Calculated properties

tetragonal Ba1 H1 I1 [P4/nmm] | HSE | calculated least direct gap 3.58 eV
orthorhombic Cu1 F8 Sb1 [Cmme] | GGA-PBE | largest atomic moment 0.87 μB | magnetisation 0.00 T | lead of parallel spins over the best other order -145 meV per magnetic atom
cubic Bi3 Cs13 F4 [Im$\bar{3}$m] | r²SCAN | energy of formation -1.38 eV per atom
monoclinic Co1 Fe1 Li1 O3 [C2/m], start: HSE06 | spin-polarised G₀W₀@HSE06 | margin from the conduction edge up to the lowest empty d level by G0W0 from HSE06 0.00 eV
epsilon-TiO | r²SCAN+U | volume 10.5 Å³ per atom [measured: TiO (Fm-3m): volume 9.11 Å³/atom (diffraction)]
famatinite Cu$_{3}$SbS$_{4}$ | r²SCAN | net moment 0.00 μB per atom
monoclinic Ba2 Bi2 O2 Te3 [C2/m] | r²SCAN+rVV10 | density 6.82 g/cm³ | energy above competing phases -67 meV/atom | cohesive energy 4.11 eV/atom
Li2Mn5O11 [C2/m] | r²SCAN+U | largest atomic moment 2.70 μB | magnetisation 0.00 T | lead of parallel spins over the best other order -12 meV per magnetic atom